Simulation summary

## C$_{14}$H$_{8}$Fe$_{2}$N$_{6}$O$_{4}$S$_{4}$ (space group P-1, triclinic), under an applied pressure of 6 GPa
rVV10 results
remark: doubtful: the cell isn't fully relaxed
magnetic moment per atom: 0.1 μ_B/atom

## TbPtC2 (space group Amm2)
PBEsol+U results
magnetic moment per atom: 1.5 μ_B/atom

## Ba$_{2}$FeTaO$_{6}$ (barium iron tantalate) (space group P4/mmm, tetragonal), biaxial ε$_{∥}$ = +1.6%, (001) plane
DFT-r2SCAN results
remark: not the ground state
magnetic moment per atom: 0.5 μ_B/atom

## MgCuZn2O4 (space group I-42m), at 6 GPa
BEEF-vdW results
magnetic moment per atom: 0.1 μ_B/atom

## MnRhCoSi (space group F-43m), -3% biaxial strain in the (001) plane
DFT-HSE06 results
magnetic moment per atom: 1.3 μ_B/atom

## L10 NiFe (space group P4/mmm, tetragonal), shear strain of +1.12% between the [100] and [001] directions
rev-vdW-DF2+SOC results
magnetic moment per atom: 1.6 μ_B/atom
lab value: unstrained Fe0.5Ni0.5 (alloy, Fm-3m): saturation moment per atom 1.65 μB (magnetisation)

## Mg8 Rh1 U2 (space group P4/mmm, tetragonal)
DFT-HSE06 results
magnetic moment per atom: 0.6 μ_B/atom

## Al3 Mn2 Pd1 (space group P4/mmm, tetragonal), ferromagnetic
DFT-r2SCAN results
magnetic moment per atom: 0.8 μ_B/atom

## α-manganous sulfate
HSEsol results
magnetic moment per atom: 0.8 μ_B/atom

## Ba2LaRuO6 (space group R-3), -0.8% uniaxial strain along [1-100]
DFT-r2SCAN results
magnetic moment per atom: 0.3 μ_B/atom

## Al1 Co4 W1 (space group F-43m, cubic)
DFT-HSE06 results
remark: doubtful
magnetic moment per atom: 1.0 μ_B/atom

## high-temperature V3O5 (space group C2/c), at 5 GPa
GAM results
magnetic moment per atom: 0.6 μ_B/atom

## Fe5Tl (space group P4/mmm)
optPBE-vdW results
magnetic moment per atom: 2.1 μ_B/atom

## Fe2 Ga4 Sc1 (space group I4/mmm, tetragonal)
DFT (LDA) results
magnetic moment per atom: 0.5 μ_B/atom

## Ag2 Ba1 F8 Ir1 (space group P2/m, monoclinic), biaxial ε$_{∥}$ = +1.5%, (100) plane
DFT-r2SCAN results
magnetic moment per atom: 0.1 μ_B/atom

## Cu1 Np1 Se2 (space group P2$_{1}$/c, monoclinic)
DFT (LDA) results
magnetic moment per atom: 1.0 μ_B/atom

## Co5 Ir3 (space group Pmm2, orthorhombic)
mTASK results
magnetic moment per atom: 1.5 μ_B/atom

## Ga1 Rh2 V1 (space group I4/mmm, tetragonal)
DFT-PBEsol results
magnetic moment per atom: 0.1 μ_B/atom

## FePt2Ag (space group P4/mmm)
DFT-r2SCAN results
magnetic moment per atom: 1.0 μ_B/atom

## Cr3NbTi2N6 (space group P3m1)
TASK results
magnetic moment per atom: 0.6 μ_B/atom

## Al11 Cr4 (space group P-1, triclinic), under an applied pressure of 12 GPa
SOGGA results
remark: doubtful: the cells may differ in a second way, such as a distortion that only some of them made, so their differences needn't come from the stated change
magnetic moment per atom: 0.0 μ_B/atom

## Ba1 Ni1 O2 (space group P3$_{1}$21, trigonal), uud state
DFT-r2SCAN results
magnetic moment per atom: 0.3 μ_B/atom

## TiWAl10 (space group P312), +0.5% biaxial strain in the (0001) plane
rVV10 results
remark: doubtful
magnetic moment per atom: 0.0 μ_B/atom

## MnBeSe2 (space group I-42d)
BEEF-vdW results
remark: not the ground state
magnetic moment per atom: 1.2 μ_B/atom